Calculated properties

Calculations on CaPtSi (P4/nmm) with HSE06 yield a volume of 21 Å³/atom. With HSE06, we obtain for La3YLu2Se3S3 (Cm) a volume of 24 Å³/atom. Calculations on Nb2FePtSn2 (No. 122) (ε_biax = +1.5% in the (100) plane) with r2SCAN+rVV10 yield a volume of 19 Å³/atom. With HSE06, we obtain for Mg2MoO5 (No. 63) a volume of 12 Å³/atom. With rVV10, we obtain for V3S5Se (No. 156) a volume of 18 Å³/atom. Calculations on Ga2SbBi (I-42d) with PBEsol yield a volume of 30 Å³/atom. With PET-MAD-S 1.6 (machine-learned potential), we obtain for Ag2GaAlO4 (No. 164) a volume of 12 Å³/atom. Calculations on PtGa (Pm-3m) with PET-OMat-S (machine-learned potential) yield a volume of 15 Å³/atom. Calculations on Ca3HfZr2N6 (C2/m) with PBEsol yield a volume of 13 Å³/atom. In the lab, unstrained BP (F-43m) shows a volume of 11.68 Å³/atom (diffraction). Calculations on zinc-blende BP (F-43m) (-1.6% uniaxial strain along [001]) with optB88-vdW yield a volume of 12 Å³/atom. Calculations on Li2Ta2SeS3 (No. 156) (uniaxial strain ∥ [1-100]: +0.75%) with PBEsol yield a volume of 16 Å³/atom. Calculations on LuSc3N4 (No. 187) with MS-B86bl yield a volume of 14 Å³/atom. Calculations on gamma-TiAl (No. 123) with PET-OMat-S (machine-learned potential) yield a volume of 16 Å³/atom. Measurements on K2B2ZrO6 (R-3m) find a volume of 12.83 Å³/atom (diffraction). With PBEsol, we obtain for K2B2ZrO6 (R-3m) a volume of 13 Å³/atom. Calculations on HfCoP (No. 189) with PBEsol yield a volume of 13 Å³/atom. With SevenNet-0+D3(BJ) (machine-learned potential), we obtain for Al2SnSi3O11 (No. 1) a volume of 14 Å³/atom. Calculations on Sc2InAlN4 (No. 6) (uniaxial strain ∥ [010]: -1%) with r2SCAN yield a volume of 13 Å³/atom. With r2SCAN, we obtain for La2SeO5 (No. 39) (at a pressure of 2 GPa) a volume of 16 Å³/atom. Calculations on InGa3P2As2 (No. 156) (at a pressure of 4 GPa) with optB88-vdW yield a volume of 23 Å³/atom. Calculations on Nb3Al5 (No. 42) with AM05 yield a volume of 16 Å³/atom. With r2SCAN+SOC, we obtain for Rb2Cd2H4ClF (No. 139) a volume of 18 Å³/atom. With SG4, we obtain for Rb2CsNbS4 (No. 121) a volume of 41 Å³/atom. Calculations on Sc2AgIn (No. 123) (at a pressure of 1 GPa) with LDA yield a volume of 20 Å³/atom. Experimentally, unstrained KLaS2 (R-3m) has a volume of 28.79 Å³/atom (300 K, diffraction). With PET-OMat-S (machine-learned potential), we obtain for KLaS2 (No. 166) (uniaxial strain ∥ [1-100]: -3%) a volume of 29 Å³/atom.